First-principles data

formula & symmetry & system & functional & theoretical energy gap [eV] & experiment \\
\hline
CuInSSe & P$\bar{4}$, #81 & - & HSE06 & 0.98 & CuInSSe (alloy, I-42d): band gap 1.2 eV \\
CsRb2CdF5 & Immm & -1.5% biaxial strain in the (100) plane & HSE06 & 6.34 & - \\
Ta2Ni3 & P4/nmm & +1% biaxial strain in the (001) plane & r2SCAN & 0.00 & - \\
Al$_3$As$_2$GaP$_2$ & Amm2, #38 & - & optB88-vdW & 1.34 & - \\
4H-SiC & P63mc & started as P63mc & HSE06 & 3.14 & band gap 3.26 eV (4H, 300 K) \\
Mg₆SSeTe₄ & P3m1 & - & mBJ & 2.92 & - \\
ZnAl2O4 spinel & Fd-3m & +3.6% biaxial strain in the (111) plane, other dimensions held & evGW0@PBEsol & 5.97 & - \\
C$_{12}$H$_{16}$CdN$_2$S$_8$ & C2/m, #12 & biaxially strained by +1.6% in the (010) plane, cell otherwise fixed & DSH & 3.73 & - \\
YB$_6$ (yttrium hexaboride) & Pm$\bar{3}$m, #221 & +2% isotropic strain within the (110) plane & HSE06 & 0.00 & - \\
ZrTiO$_4$ (zirconium titanate) & P$\bar{4}$2$_1$m, #113 & uniaxial strain ∥ [001]: +2%, transverse dimensions constant & LDA & 2.18 & unstrained ZrTiO4 (alloy, Pbcn): band gap 3.65 eV (diffuse reflectance at room temperature) \\
AlCoCu$_9$Ni & P3m1, #156 & - & HSE06 & 0.00 & - \\
C16H11ClO & P1 & +2.25% uniaxial strain along [010], other dimensions held & HISS & 3.42 & - \\